At the HSE06 level, Al2 O11 Te4 (P1) shows a calculated band gap of 4.28 eV.
According to HSE06, Co3Ta4Se12 (P-1) has a calculated band gap of 0.37 eV.
According to DD-r²SCANH with spin-orbit coupling, Na2CuAlP2 (Ibam) has a calculated band gap of 2.23 eV.
At the HSE06 level, SnIrSe (P21/c) shows a calculated band gap of 0.92 eV.
At the HSE06 level, silver tantalate (AgTaO₃) (R3̄c) shows a calculated band gap of 3.45 eV.
According to HSE06, Sr2NbO3N (Cmcm) has a calculated band gap of 1.51 eV.
According to r²SCAN, intermetallic Li₂NiIn₈ (P4/mmm) has a calculated band gap of 0.00 eV.
At the HSE06 level, hexagonal zinc metatitanate shows a calculated band gap of 4.86 eV. In experiments on it, the band gap is 3.1 eV.
At the r²SCAN level, intermetallic BaPd₂Zn₃ (Cmcm) shows a calculated band gap of 0.00 eV.
According to HSE06 with spin-orbit coupling, WZ indium(III) phosphide has a calculated band gap of 1.45 eV. In the lab, InP (P63mc) shows a band gap of 1.42 eV (nanostructure, 300 K, photoluminescence).
According to vdW-DF3-opt2, Cl1 O1 Tm1 (R3̄m) (remark: 4f levels left out) has a calculated band gap of 4.43 eV.
At the r²SCAN+rVV10 level, Ba1 P2 Si1 (I4̄2d) shows a calculated band gap of 1.00 eV.
At the HSE06 level, Cu2 Hg1 S1 Se3 Sn1 (Cm) shows a calculated band gap of 0.43 eV.
At the HSE06 level, Ag2Cd3Cl8 (C2/m) shows a calculated band gap of 3.87 eV.
At the HSE06 level, double perovskite Ba₂YBiO₆ (Fm3̄m) shows a calculated band gap of 3.84 eV.
At the HSE06 level, tetracalcium phosphate (TTCP) shows a calculated band gap of 6.19 eV.
According to HSE06, Ca₃In₂Ge₃O₁₂ garnet has a calculated band gap of 4.62 eV.
At the HSE06 level, the barium strontium zinc phosphide BaSrZnP₂ (Cmc2₁) shows a calculated band gap of 0.62 eV.
At the r²SCAN level, magnesium cyanamide (MgCN₂) (I4̄2d) shows a calculated band gap of 4.61 eV.
According to HSE06, matlockite-type SrClF (P4/nmm) has a calculated band gap of 7.36 eV.
According to HSE06, HgZn2S3 (Cc) has a calculated band gap of 2.15 eV.
At the HSE06 level, Cd3 S1 Se2 (Cc) shows a calculated band gap of 1.69 eV.
According to HSE06, clinopyroxene NaScGe₂O₆ has a calculated band gap of 5.63 eV.
According to GW (G0W0 from HSE06), bismuth(III) telluride (Bi₂Te₃) (R3̄m) (start: HSE06) has a calculated band gap of 0.69 eV. In the lab, it shows a band gap of 0.13 eV (trigonal).